DFT results

Crystal; Symmetry; Case; Method; Result; observed
La2YAl3O9; Cmmm; +3.6% biaxial strain in the (001) plane; PBE; "lattice constant a 5.540 Å; lattice constant b 16.60 Å; lattice constant c 3.687 Å; density 5.793 g/cm³; mean distance to the nearest neighbour 2.057 Å; shortest distance from La to its first shell of neighbours 2.698 Å"; -
Ti3PtSi4; Pm; -; PBEsol; "lattice constant a 4.924 Å; lattice constant b 3.716 Å; lattice constant c 6.330 Å; density 6.468 g/cm³; mean distance to the nearest neighbour 2.463 Å; β of the conventional cell 91.65 °"; -
ScNi4Ga8; I4/mmm; -; PBE; "lattice constant a 8.506 Å; lattice constant c 5.142 Å"; -
MgZr2O5; Cmcm; -1.5% biaxial strain in the (001) plane; PBEsol; "lattice constant a 3.905 Å; lattice constant b 10.20 Å; lattice constant c 10.54 Å; density 4.535 g/cm³; mean distance to the nearest neighbour 2.007 Å; shortest distance from Mg to its first shell of neighbours 1.998 Å"; -
AsSb3; Cm; -1% biaxial strain in the (100) plane; rVV10; "lattice constant a 12.21 Å; lattice constant b 4.185 Å; lattice constant c 4.817 Å; density 5.945 g/cm³; mean distance to the nearest neighbour 2.776 Å; shortest distance from As to its first shell of neighbours 2.711 Å"; -
ordered NaTa0.5Nb0.5O3; R3; +1% biaxial strain in the (0001) plane; r2SCAN; "lattice constant a 5.536 Å; lattice constant c 13.59 Å; density 5.741 g/cm³; mean distance to the nearest neighbour 2.019 Å; shortest distance from Na to its first shell of neighbours 2.422 Å; longest distance from Na to its first shell of neighbours 2.591 Å"; -
ordered Hg0.5Zn0.5S; P3m1; -1% uniaxial strain along [11-20]; PBE; "lattice constant a 4.026 Å; lattice constant c 20.12 Å; density 5.864 g/cm³; mean distance to the nearest neighbour 2.440 Å; shortest distance from S to its first shell of neighbours 2.347 Å; longest distance from S to its first shell of neighbours 2.560 Å"; -
NbWS3Te; P3m1; -; PBE+D3(BJ); "lattice constant a 3.228 Å; lattice constant c 12.76 Å; density 7.219 g/cm³; mean distance to the nearest neighbour 2.500 Å; shortest distance from Te to its first shell of neighbours 2.877 Å; longest distance from Te to its first shell of neighbours 2.877 Å"; -
Cs2Ge2Cl3Br3; Cm; -; LDA; "lattice constant a 7.492 Å; lattice constant b 7.481 Å; lattice constant c 10.55 Å; density 4.253 g/cm³; mean distance to the nearest neighbour 2.750 Å; β of the conventional cell 90.02 °"; -
Ta2NbWO8; Imm2; +0.8% biaxial strain in the (001) plane; PBEsol; "lattice constant a 7.009 Å; lattice constant b 7.012 Å; lattice constant c 5.665 Å; density 9.145 g/cm³; mean distance to the nearest neighbour 2.003 Å; shortest distance from O to its first shell of neighbours 1.977 Å"; -
VZn3; Pm-3m; -; PBE; "lattice constant a 3.824 Å; density 7.336 g/cm³; mean distance to the nearest neighbour 2.704 Å; shortest distance from V to its first shell of neighbours 2.704 Å; longest distance from V to its first shell of neighbours 2.704 Å"; a = 3.848 Å (diffraction)
chalcopyrite-type zinc tin antimonide; -; -; PBEsol; "lattice constant a 6.277 Å; lattice constant c 12.62 Å; density 5.712 g/cm³; mean distance to the nearest neighbour 2.676 Å"; a = 6.273, c = 12.546 Å (chalcopyrite, 298 K), density 5.752 g/cm³ (chalcopyrite, X-ray)
Mg3Zn5O8; P3m1; -1% biaxial strain in the (11-20) plane; PBEsol; "lattice constant a 3.241 Å; lattice constant c 20.46 Å; density 4.659 g/cm³; mean distance to the nearest neighbour 1.967 Å; shortest distance from Zn to its first shell of neighbours 1.969 Å; longest distance from Zn to its first shell of neighbours 1.987 Å"; -
ordered Hf0.75Zr0.25N; Cmmm; -0.75% biaxial strain in the (001) plane; PBEsol; "lattice constant a 6.326 Å; lattice constant b 8.948 Å; lattice constant c 3.204 Å; density 12.50 g/cm³; mean distance to the nearest neighbour 2.226 Å; shortest distance from N to its first shell of neighbours 2.208 Å"; -
La7Os2Ni2B9; C2/m; -; PBE; "lattice constant a 12.89 Å; lattice constant b 5.415 Å; lattice constant c 12.19 Å; β of the conventional cell 111.6 °"; -
ordered HgS0.5Te0.25Se0.25; P-4m2; +2.4% biaxial strain in the (110) plane; PBEsol; "lattice constant a 4.305 Å; lattice constant c 24.94 Å; density 7.725 g/cm³; mean distance to the nearest neighbour 2.623 Å; shortest distance from Te to its first shell of neighbours 2.796 Å; longest distance from Te to its first shell of neighbours 2.800 Å"; -